Computed values

Q: What does GW (G0W0@PBEsol) give for CdI2-type HfS2 (uniaxially strained by -1% along [1-100])?
A: The calculated energy band gap is 1.63 eV.
Experimentally, unstrained HfS2 (1T layered, P-3m1) has a band gap of 2.0 eV.

Task: estimate the r2SCAN result for NbPCl in P-6m2 (remark: doubtful: it includes the strain energy of another functional's geometry).
Answer: formation energy from the elements -0.52 eV atom⁻¹

Q: What does WC give for ordered Hf0.5Zr0.5O2 in P-4m2, tetragonal?
A: The calculated energy band gap is 4.19 eV.

Task: estimate the PET-MAD-S 1.6 (machine-learned potential) result for In8SeSTe6 in Cmm2, orthorhombic (at a pressure of 4.5 GPa).
Answer: cell volume per atom 27.1 Å³/atom

Q: What does PET-MAD-S 1.6 (machine-learned potential) give for Mg2Zn4S3Se3 in P3m1, trigonal?
A: The elastic constant C44 is 19.90 GPa, the Poisson's ratio (Voigt–Reuss–Hill average) is 0.315, the speed of sound (longitudinal, polycrystalline) is 4.869 km s⁻¹, the transverse acoustic velocity vT in polycrystalline form is 2.530 km s⁻¹ and the Debye temperature from elastic constants is 299.9 K.

Q: What does PBE+D3(BJ) give for WNbS2Se2 in P3m1, trigonal (under biaxial strain of +2.4% in the (0001) plane, other dimensions fixed)?
A: The calculated energy band gap is 0.00 eV.

Task: estimate the PET-OMat-S (machine-learned potential) result for ordered In0.5Ga0.5N in R3m, rhombohedral (+0.75% (0001) biaxial strain).
Answer: E_strain 1.375 meV per atom and average in-plane stress (σxx + σyy)/2 (tensile > 0) 2.103 GPa

Q: What does PBEsol give for YInAl2N4 in R3m, rhombohedral?
A: The CBM effective mass is 0.48 m₀.